| formula | symmetry | system | functional | remark | result | observed |
|---|---|---|---|---|---|---|
| Cr2FeI4InO4 | - | 2D sheet | r2SCAN+rVV10 | not the ground state | ionisation energy 5.39 eV | - |
| GeSiO4 | C2 | - | SevenNet-0 (machine-learned potential) | - | enthalpy of formation -2.24 eV/atom | - |
| ordered CdS0.5Se0.5 | R3m | - | revTPSS | - | calculated minimum direct energy gap 0.749 eV | - |
| hcp Au | P63/mmc | - | DFT-PBE | - | elastic Debye temperature θD 153.4 K | Au (fcc, Fm-3m): Debye temperature 165 K (0 K, calorimetric) |
| Li2BiNbO6 | R-3 | - | DFT (LDA) | - | calculated bandgap 1.24 eV | - |
| intermetallic Cu2AgSn | Fm-3m | +1.5% isotropic strain within the (001) plane | DFT-PBEsol | - | DOS near EF (about ±0.2 eV) 0.218 states/eV per atom; Fermi-surface average of vF 12.11 10⁵ m/s; strain energy Es 0.911 meV/atom; ⟨σ∥⟩ (tension positive) 0.221 GPa | - |
| AlGa2N2Sb | I-4m2 | - | PET-MAD-S 1.6 (machine-learned potential) | - | V/N 15.9 Å3/atom | - |
| B7GaN6P2 | Cm | - | PBE+D3(BJ) | - | V/N 10.6 Å3/atom | - |
| tetragonal perovskite barium titanate | - | under an applied pressure of 2 GPa | DFT-PBEsol | - | unit-cell parameter a 3.953 Å; c 4.020 Å; theoretical density 6.164 g/cm^3; average nearest-neighbor distance 2.087 Å; shortest Ti nearest-neighbour distance 1.850 Å; d_max from Ti to its first coordination shell 2.170 Å | BaTiO3 (P4mm) at ambient pressure: density 6.02 g/cm³ (300 K); BaTiO3 (tetragonal, P4mm) at ambient pressure: a = 3.995, c = 4.034 Å (298 K) |
| ordered Mg0.25Zn0.75O | P3m1 | - | GW (G0W0@PBEsol) | - | calculated bandgap 2.54 eV | Mg0.25Zn0.75O (alloy, wurtzite, P63mc): band gap 3.8 eV (film, 300 K, optical absorption) |
| hafnium chromium antimonide HfCrSb2 | P-3m1 | - | SevenNet-l3i5 (machine-learned potential) | not the ground state | elastic stiffness constant C44 64.93 GPa; ν_VRH 0.290; aggregate compressional wave velocity VP 3.437 km/s; vt (polycrystal) 1.868 km/s; elastic Debye temperature θD 220.6 K | - |
| chromium selenide Cr3Se4 | C2/m | - | PET-OMat-S (machine-learned potential) | - | V/N 20.1 Å3/atom | - |